DFT results

Compound & Symmetry & System & Functional & Remark & Result & experimental value \\
\hline
ZnMn2Te4 & Fd-3m & - & DFT-PBEsol & - & volume 26.4 Å³ per atom & - \\
CdO$_{6}$Sn$_{2}$Zn & R3, #146 & - & DFT-PBE & - & effective mass of electrons 0.16 m_0 & - \\
scheelite-type INaO$_{4}$ & I4$_{1}$/a, #88 & - & GW (G0W0@PBE) & - & calculated energy band gap 4.23 eV & - \\
AlBP$_{2}$ & P$\bar{3}$m1, #164 & under 6 GPa & PBE+D3(BJ) & - & volumetric strain -10.45 % & - \\
InBP2 & R3m & - & LAK & - & calculated E$_{g}$^dir 0.744 eV & - \\
Pb$_{3}$S$_{7}$Ti$_{2}$ & I4/mmm, #139 & - & DFT (LDA) & - & density of states within about 0.4 eV of the Fermi energy 0.188 states/eV per atom & - \\
MoS$_{4}$W & P2$_{1}$/c, #14 & under 5 GPa & DFT-PBEsol & - & density of states within about 0.4 eV of the Fermi energy 0.990 states/eV per atom; maximum spin magnetic moment on a single atom 0.000 μ_B & - \\
AsGa$_{2}$N & P3m1, #156 & - & DFT-PBE & - & density of states within about 0.2 eV of the Fermi energy 0.142 states/eV per atom & - \\
AgCoInSb & Pmn2$_{1}$, #31 & - & DFT-PBEsol & - & total magnetic moment per atom 0.13 μB/atom & - \\
SSeSnZn & R3m, #160 & - & MACE-MPA-0 (machine-learned potential) & doubtful: it relaxed to a cell whose proportions differ from the given one's by over 8% & Hill shear modulus 5.92 GPa; VRH Young's modulus 16.01 GPa; elastic stiffness c11 71.33 GPa; elastic stiffness c12 34.80 GPa; elastic stiffness c13 4.53 GPa; elastic stiffness c33 9.59 GPa & - \\
CdSnSSe & R3m & on the lattice of PbSnSSe & DFT-PBEsol & - & elastic stiffness c11 39.27 GPa; elastic stiffness c12 23.40 GPa; elastic stiffness c13 -9.91 GPa; elastic stiffness c33 -5.04 GPa; elastic stiffness c44 -13.27 GPa & - \\
MoO$_{9}$W$_{2}$ & Cmmm, #65 & (001) in-plane biaxial strain of +0.8% & DFT-PBEsol & - & strain-induced change in total energy 2.415 meV/atom; mean in-plane stress (negative in compression) 3.585 GPa & - \\
Ga$_{3}$InS$_{2}$Se$_{2}$ & P3m1, #156 & (0001) in-plane biaxial strain of -1.5% & MACE-MPA-0+D3(BJ) (machine-learned potential) & - & volume 24.1 Å³ per atom & - \\
α-F$_{2}$HK & I4/mcm, #140 & uniaxial strain ∥ [100]: +1.5%, transverse dimensions constant & DFT-PBE & without LO-TO splitting & highest Γ-point phonon frequency 1502 cm⁻¹ & unstrained F2HK (I4/mcm): highest zone-centre phonon = 1450 cm⁻¹ (infrared absorption between 90 and 293 K) \\
BiSbTl$_{2}$ & P$\bar{4}$m2, #115 & - & SevenNet-l3i5 (machine-learned potential) & - & volume 41.5 Å³ per atom & - \\
CMgSeZr & P3m1, #156 & - & vdW-DF & - & formation energy -0.38 eV atom⁻¹ & - \\
SiGe & P3m1 & - & DFT (r2SCAN) & - & volume 21.4 Å³ per atom & - \\
AuCrS2 & R-3m & - & DFT-PBEsol & not the ground state & calculated energy band gap 0.00 eV & - \\
MnSe$_{3}$Sn & R3, #146 & - & DFT-PBE & - & total magnetic moment per atom 0.70 μB/atom & - \\
Fe$_{2}$SSe & P$\bar{6}$m2, #187 & using the Ti$_{2}$SeS cell parameters & DFT-PBEsol & - & wavenumber of the lowest-lying optical phonon at the Brillouin zone centre (negative if imaginary) 72.24 cm⁻¹ & - \\
WMo2ReSe8 & Pmm2 & - & optB88-vdW & - & volume 21.3 Å³ per atom & - \\
Lu$_{2}$O$_{9}$Sc$_{3}$Y & P3m1, #156 & (0001) in-plane biaxial strain of -3% & hybrid DFT (HSE06) & - & calculated E$_{g}$^dir 5.747 eV & - \\
CuIn$_{2}$O$_{6}$Sn & P$\bar{6}$m2, #187 & - & LDA+U & - & total magnetic moment per atom 0.11 μB/atom & - \\
Ti2MoAlC2 & P63mc & at 5 GPa & RPBE & - & volume 12.3 Å³ per atom & - \\
N$_{2}$SiZn & R3m, #160 & -3% biaxial (0001) strain at constant perpendicular cell length & DFT-PBE & doubtful & total (electronic + ionic) dielectric constant 10.2 & - \\
Mg$_{3}$P$_{4}$Y$_{2}$ & P$\bar{4}$3m, #215 & using the Mg$_{3}$Y$_{2}$As$_{4}$ cell parameters & DFT (r2SCAN) & - & calculated energy band gap 1.75 eV & - \\
Mo$_{3}$Se$_{8}$W & P$\bar{6}$m2, #187 & - & HSE06@PBE & - & calculated energy band gap 1.29 eV & - \\
GaBP2 & P-4m2 & -2% biaxial strain in the (001) plane & DFT-PBEsol & - & volume 15.1 Å³ per atom & - \\
HfPb$_{2}$Se$_{6}$Ti & Pmm2, #25 & - & SevenNet-0 (machine-learned potential) & without LO-TO splitting & highest Γ-point phonon frequency 382 cm⁻¹ & - \\
B$_{5}$Nb$_{2}$Ta$_{2}$W & R$\bar{3}$m, #166 & - & DFT-PBE & - & volume 11.9 Å³ per atom & - \\
Ag$_{3}$Au$_{3}$In$_{2}$ & Pmm2, #25 & - & PET-MAD-S 1.6 (machine-learned potential) & - & wavenumber of the lowest-lying optical phonon at the Brillouin zone centre (negative if imaginary) 43.91 cm⁻¹ & - \\
InSe & - & sheet & hybrid DFT (HSE06) & - & VBM depth below vacuum 6.46 eV & - \\